Simulation summary

[AM05] Al2AsBi (11-20) surface (P3m1), t_film = 12.8 Å: electron affinity = 3.55 eV
[rev-vdW-DF2] orthorhombic GeS, 2D sheet, layer count 5 (remark: doubtful): cleavage energy = 0.47 J/m2
[PBE+D3(BJ)] MoTaS4 (P-3m1), substitutional P on the S site (P_S) (site 1 of 4), substituted fraction x = 1/24: substitution energy = 2.15 eV
[HSE06] PtTiSe2Te2 (P-3m1), substitutional Br on the Te site (Br_Te), 12.5% Br doping: net spin moment of the cell = 1.092 μB, largest spin moment on one atom = 0.373 μB
[r2SCAN] ZrB12 (001) surface (Fm-3m), t_film = 3.7 Å: work function = 6.06 eV
[PBE] TaAs2 (C2/m), neutral Ta monovacancy (V_Ta), As-rich limit, 36-atom supercell (remark: doubtful: it includes the strain energy of another functional's geometry): defect formation energy = 2.31 eV
[PBEsol+D3(BJ)] In3GaTe2SeS (Cm) (remark: doubtful: it includes the strain energy of another functional's geometry): energy of mixing from In4Te2SeS and Ga4Te2SeS in the Cm structure = -3.574 meV/atom
[r2SCAN] ordered AlP0.2As0.6Sb0.2 (010) surface (Cm), t_film = 4.1 Å: surface energy = 0.65 J/m2
[PBE+D3(BJ)] SnGeSi2O8 (P1) (remark: doubtful): hole mass (harmonic mean over directions) = 5.143 m_e
[PET-MAD-S 1.6 (machine-learned potential)] HfTi2CN2 (110) surface (I4/mmm), t_film = 6.6 Å: surface energy = 1.46 J/m2
[HSE06@PBE] zincblende CdTe: computed band gap = 1.27 eV; vs observed: band gap = 1.44 eV (298 K)
[r2SCAN] ordered MgS0.5Se0.375Te0.125 (P3m1), neutral Te self-interstitial (Te_i), 48-atom supercell: computed widest gap near the Fermi level = 2.237 eV, computed gap between filled and empty levels = 2.237 eV
[SCAN] c-Si: volume = 20.0 Å³/atom; vs observed: volume = 20.02 Å³/atom (300 K, diffraction)
[PBEsol] SnRuBa2O6 (P4/mmm), substitutional Cr on the Sn site (Cr_Sn), substituted fraction x = 1/4: lattice constant a = 4.001 Å, lattice constant c = 8.099 Å, mean distance from the doped site to its 6 nearest neighbours = 1.953 Å, change in volume per atom = -2.152 %
[SevenNet-0 (machine-learned potential)] InGaAl2N4 (P-42m), neutral N interstitial, 32-atom cell, from the pure elements: defect formation energy = 2.64 eV
[MACE-MPA-0 (machine-learned potential)] Li4SO3 (P3m1): volume = 10.0 Å³/atom